Calculated properties

With PET-OMat-S (machine-learned potential), we obtain for a (110)-oriented surface of Al2CuIr (No. 67) (slab thickness = 6.5 Å) a surface energy of 1.55 J/m². With PBE, we obtain for neutral Ge_Si in Mg2GeSiO6 (No. 146) (simulation box of 40 atoms) a mean outward shift of the defect site's first shell of neighbours of 0.087 Å and a largest shift of a host atom of 0.105 Å. With PBEsol, we obtain for a (11-20)-oriented surface of Li2SbNbO6 (No. 148) (slab thickness = 10.3 Å) an ionization potential of 7.23 eV. Calculations on a (001)-oriented surface of ordered Mg0.5Zn0.5O (No. 141) (slab thickness = 8.5 Å) with PBE0@PBE yield an electron affinity of 2.43 eV. With PBEsol, we obtain for Sb_Ge (site 4 of 5) in Ge5Si9 (No. 160) (1 out of 15) a theoretical widest gap near the Fermi level of 0.429 eV and a theoretical gap between filled and empty levels of 0.000 eV. With PBEsol, we obtain for the (110) surface of CoMn (Pm-3m) (6.0 Å film) a density of states within about 0.2 eV of the Fermi level of 1.204 states/eV per atom, a spin polarisation near the Fermi level of 25.39 % and a largest spin moment on one atom of 3.190 μB. With PET-OMat-S+D3(BJ) (machine-learned potential), we obtain for a neutral Te vacancy (3-fold site) in Sb2Te3 (R-3m) (under -1% of biaxial strain in the (0001) plane, 35-atom cell, Sb-rich) a formation energy of 1.13 eV. Calculations on a (100)-oriented surface of Al3N2As (No. 44) (slab thickness = 4.9 Å) with r2SCAN+SOC yield an ionization potential of 5.32 eV. With PBE, we obtain for zincblende MgS a highest zone-centre vibration of the computed cell of 335.8 cm⁻¹. With HSE06@PBE, we obtain for Sn3SrBa2O9 (No. 164) a theoretical band gap of 2.33 eV. With PBEsol, we obtain for neutral C_Si (next to 4 Ge) in Si4CGe3 (No. 38) (32-atom supercell, referenced to the pure elements) a formation energy of 1.03 eV. Calculations on a (0001)-oriented surface of beta-Si3N4 (slab thickness = 5.8 Å) with LDA yield an ionization potential of 6.47 eV. Calculations on neutral Zn_Sn in SnZnO3 (No. 155) (40-atom supercell, referenced to the pure elements) with PW91 (remark: doubtful: it includes the strain energy of another functional's geometry) yield a formation energy of 3.04 eV. With PBE, we obtain for a (110)-oriented surface of chalcopyrite GaCuSe2 (slab thickness = 4.0 Å) an electron affinity of 3.77 eV. In experiments on GaCuSe2 (I-42d), the electron affinity is 4 eV. Calculations on neutral V_Si (site 2 of 2) in ordered Ge0.25Si0.75O2 (No. 65) (simulation box of 24 atoms) with LDA (remark: doubtful: the moment doesn't fit the electron count, so bands are partly filled on this k-mesh) yield a net spin moment of the cell of 3.079 μB and a largest spin moment on one atom of 0.430 μB. With PBE, we obtain for a (001)-oriented surface of ordered Ge0.5Sn0.5O2 (No. 14) (slab thickness = 7.7 Å) an electron affinity of 5.98 eV. Calculations on neutral Se_i in Li2Rb2SeS (No. 11) (24-atom supercell, referenced to the pure elements) with MS2 (remark: doubtful: it includes the strain energy of another functional's geometry) yield a formation energy of 0.87 eV. Calculations on a neutral Nb vacancy (next to 4 As and 2 P) in TaNb3AsP3 (Pmm2) (32-atom cell, from the pure elements) with PET-OMat-S (machine-learned potential) yield a formation energy of 3.05 eV. Calculations on Ga_Si in Ru3LaSi2 (No. 191) (Ga doping level: 25%) with r²SCAN yield a density of states within about 0.4 eV of the Fermi level of 0.831 states/eV per atom. With PBE+D3(BJ), we obtain for a sheet of 1T-VTe2 (P-3m1) (2 layers) a work function of 4.57 eV. When VTe2 (P-3m1) is measured, the work function is 4.7 eV (film, 1 layer, (001) face, 300 K, synchrotron photoemission). With vdW-DF-cx, we obtain for a (0001)-oriented surface of ilmenite SnCdO3 (No. 148) (slab thickness = 5.0 Å) an electron affinity of 4.02 eV. Calculations on neutral V_Si (site 1 of 6) in ordered Sn0.4Si0.6 (No. 8) (simulation box of 30 atoms) with r²SCAN yield a density of states within about 0.4 eV of the Fermi level of 0.200 states/eV per atom. With vdW-DF-C09, we obtain for a (10-10)-oriented surface of RuRe (No. 166) (slab thickness = 4.7 Å) (remark: doubtful: it includes the strain energy of another functional's geometry) a surface energy of 3.66 J/m². With r2SCAN+D3(BJ), we obtain for B1 ScN a volume of 11.2 Å³ per atom. As measured, it has a volume of 11.39 Å³/atom (diffraction).